formula & space group & case & theory & remark & result & lab value \\
\hline
IrNb & P4/mmm & - & MACE-MPA-0 (machine-learned potential) & - & c$_{44}$ 100.4 GPa; ν$_{VRH}$ 0.317; longitudinal sound speed in the polycrystalline material 5.155 km/s; S-wave velocity of the polycrystalline material 2.669 km/s; θ$_D$ from elastic constants 351.4 K & - \\
rock-salt BaO & Fm$\bar{3}$m & external pressure of 1.5 GPa & DFT (LDA) & - & shear modulus (VRH average) 41.73 GPa; modulus of elasticity (Hill average) 108.9 GPa; c$_{11}$ 170.4 GPa; c$_{12}$ 54.56 GPa; c$_{44}$ 33.43 GPa & BaO (Fm-3m) at ambient pressure: C11 126.1 GPa (experimental value quoted from Madelung's handbook), C12 48.1 GPa (single crystal, 293 K, ultrasonic), C44 35.5 GPa (single crystal, 293 K, ultrasonic); BaO (rock salt, Fm-3m) at ambient pressure: shear modulus 36.7 GPa (280 K, adiabatic, Hill average of single-crystal constants, ultrasonic pulse) \\
AuScO$_2$ & P6$_3$/mmc & - & PET-MAD-S 1.6 (machine-learned potential) & - & direction-averaged lattice contribution to the thermal conductivity at 300 K 18.40 W/m-K; lattice contribution to the thermal conductivity normal to the c axis at 300 K 15.47 W/m-K; lattice contribution to the c-axis thermal conductivity at 300 K 24.27 W/m-K; lattice thermal conductivity (κ$_{xx}$ + κ$_{yy}$ + κ$_{zz}$)/3 at 300 K with one isotope per element 18.41 W/m-K & - \\
AlTi & P$\bar{3}$m1 & - & DFT (r2SCAN) & - & phonon-induced electrical resistivity parallel to the basal plane at 300 K 31.50 μΩ-cm; ρ$_{ph}$(300 K) along c 106.4 μΩ-cm; total EPC strength λ 0.656; mean free path l$_e$ of conduction electrons at 300 K 3.188 nm & AlTi (P4/mmm): resistivity 31 μΩ cm (295 K); AlTi (phase not stated): resistivity 48.5 μΩ cm (fused sample) \\
ordered AlP$_{0.5}$Sb$_{0.5}$ & P3m1 & under biaxial strain of -4.5% in the (0001) plane, other dimensions fixed & PBE+D3(BJ) & doubtful: the gap is so narrow that the bands may be crossed or inverted & computed band gap 0.14 eV & - \\
InNa & Fd$\bar{3}$m & - & DFT (r2SCAN) & - & lowest zone-centre optic mode frequency (negative when imaginary) 105.1 cm⁻¹; total EPC strength λ 0.230; mean free path l$_e$ of conduction electrons at 300 K 18.22 nm & - \\
InN & - & +3.6% (0001) biaxial strain & DFT-PBEsol & - & c$_{44}$ 53.63 GPa; strain energy 28.32 meV per atom; mean in-plane stress (negative in compression) 8.017 GPa; ν$_{VRH}$ 0.288; longitudinal sound speed in the polycrystalline material 5.191 km/s; S-wave velocity of the polycrystalline material 2.830 km/s & InN (P63mc): C44 55 GPa (film, grazing-incidence inelastic x-ray scattering) \\
rock-salt AgCl & Fm-3m & - & GW (G0W0@PBE) & - & computed band gap 2.18 eV & band gap 3.2 eV (298 K) \\
TaNbN2 & P-6m2 & - & MACE-MPA-0 (machine-learned potential) & - & c$_{44}$ 124.2 GPa; ν$_{VRH}$ 0.311; longitudinal sound speed in the polycrystalline material 7.444 km/s; S-wave velocity of the polycrystalline material 3.898 km/s; θ$_D$ from elastic constants 585.2 K & - \\
TaHfN$_2$ & P$\bar{6}$m2 & - & DFT (r2SCAN) & - & E$_f$ -1.53 eV per atom & - \\
InScYN$_3$ & P3m1 & - & DFT (LDA) & - & computed band gap 1.08 eV & - \\
SnPdMgLi & F$\bar{4}$3m & - & DFT-PBEsol & - & E$_f$ -0.62 eV per atom & - \\
anti-CdCl2-type Cs$_2$O & - & - & DFT (LDA) & - & mean atomic volume 29.7 Å^3/atom & volume 33.10 Å³/atom (diffraction) \\
TiSiC$_2$ & P$\bar{4}$m2 & +2% (110) biaxial strain & DFT-PBEsol & - & computed band gap 0.23 eV & - \\
NaCl & - & - & GW (G0W0@PBE) & - & computed minimum direct energy gap 8.070 eV & band gap 8.5 eV (rock-salt, approximate) \\
MoSi2-type PdTi$_2$ & I4/mmm & - & LDA (VWN) & - & density of states within about 0.2 eV of the Fermi energy 0.631 states/eV per atom; average Fermi velocity 4.174 10⁵ m/s & - \\
ordered Ge$_{0.5}$Si$_{0.5}$C & R3m & - & DFT-PBEsol & - & incompressibility 182 GPa & - \\
AlAs & - & ε = +2.25% along [111], all other strain components zero & GW (G0W0@PBE) & - & computed minimum direct energy gap 2.435 eV & unstrained AlAs (cubic, F-43m): smallest direct gap 2.95 eV \\
MgPt & P2$_1$3 & - & DFT (r2SCAN) & doubtful: it includes the strain energy of another functional's geometry & E$_f$ -0.77 eV per atom & formation enthalpy -157 kJ/mol (give or take 0.022, at 298 K, by solution calorimetry) \\
B20 AlPd & - & - & PET-OMAD-S (machine-learned potential) & - & shear modulus (VRH average) 66.32 GPa; modulus of elasticity (Hill average) 173.5 GPa; c$_{11}$ 247.6 GPa; c$_{12}$ 102.1 GPa; c$_{44}$ 62.33 GPa; ν$_{VRH}$ 0.308 & - \\
LaSe & Fm-3m & on the lattice of LaSb & DFT-PBEsol & - & density of states within about 0.2 eV of the Fermi energy 0.846 states/eV per atom; average Fermi velocity 5.011 10⁵ m/s; shear modulus (VRH average) 20.73 GPa; modulus of elasticity (Hill average) 48.61 GPa; c$_{11}$ 60.83 GPa; c$_{12}$ 6.67 GPa & - \\
ordered Zn$_{0.25}$Cd$_{0.75}$Te & P$\bar{4}$3m & - & DFT-PBEsol & - & density ρ 5.809 g/cc; average distance from each atom to its closest neighbor 2.710 Å; a-axis lattice constant 6.391 Å; average nearest-neighbor distance around Cd (CN = 4) 2.808 Å; average nearest-neighbor distance around Zn (CN = 4) 2.651 Å & - \\
ordered Ta$_{0.5}$Nb$_{0.5}$Ru & P4/mmm & - & DFT (r2SCAN) & - & density of states within about 0.2 eV of the Fermi energy 0.822 states/eV per atom; average Fermi velocity 4.090 10⁵ m/s; intraband plasma frequency ω$_p$ (isotropic average) 5.602 eV; Drude plasma frequency for light polarized in the basal plane 5.774 eV; bare c-axis plasma frequency ω$_p$,c 5.239 eV; mean ρ$_0$ × λ over crystal directions 8.271 10⁻¹⁶ Ω m² & - \\
LaAg & Pm$\bar{3}$m & - & DFT (r2SCAN) & - & incompressibility 55 GPa & bulk modulus 48.9 GPa (270 K, from measured elastic constants) \\
Ta$_2$ZrB$_6$ & R$\bar{3}$m & - & DFT-PBEsol & doubtful & enthalpy of mixing ΔH$_{mix}$ from the P6/mmm end members ZrB$_2$ and TaB$_2$ -16.21 meV per atom & - \\
fluorite-type CoSi$_2$ & - & external pressure of 20 GPa & DFT (r2SCAN) & - & electrical resistivity at 300 K 6.8 μΩ-cm & CoSi2 (fluorite, Fm-3m) at ambient pressure: resistivity 15 μΩ cm (298 K, approximate) \\
Mo$_2$NbCN$_2$ & P$\bar{6}$m2 & - & PET-OMat-S (machine-learned potential) & without LO-TO splitting & top zone-centre optical mode 615 cm⁻¹ & - \\
wurtzite ZnS & - & +2% (0001) biaxial strain & DFT-PBEsol & - & lowest zone-centre optic mode frequency (negative when imaginary) 69.54 cm⁻¹; direction-averaged lattice contribution to the thermal conductivity at 300 K 34.30 W/m-K; lattice contribution to the thermal conductivity normal to the c axis at 300 K 34.62 W/m-K; lattice contribution to the c-axis thermal conductivity at 300 K 33.64 W/m-K; lattice thermal conductivity (κ$_{xx}$ + κ$_{yy}$ + κ$_{zz}$)/3 at 300 K with one isotope per element 37.70 W/m-K & unstrained ZnS (phase not stated): thermal conductivity 27 W/(m K) (grade ZnS(m)), thermal conductivity 0.26 W/(cm K) (300 K); unstrained ZnS (wurtzite, P63mc): thermal conductivity 27 W/(m K) (in the basal plane) \\
In2ScN3 & P-3m1 & - & DFT-PBE & - & E$_f$ -0.40 eV per atom & - \\
NbGe$_3$ & I4/mmm & - & WC & - & mean atomic volume 16.9 Å^3/atom & - \\
Zn$_2$CaSb$_2$ & P$\bar{3}$m1 & external pressure of 3 GPa & DFT-PBE & - & density of states within about 0.2 eV of the Fermi energy 0.036 states/eV per atom & - \\
layered LiRhO2 & R-3m & - & DFT-PBE & - & computed band gap 1.33 eV & - \\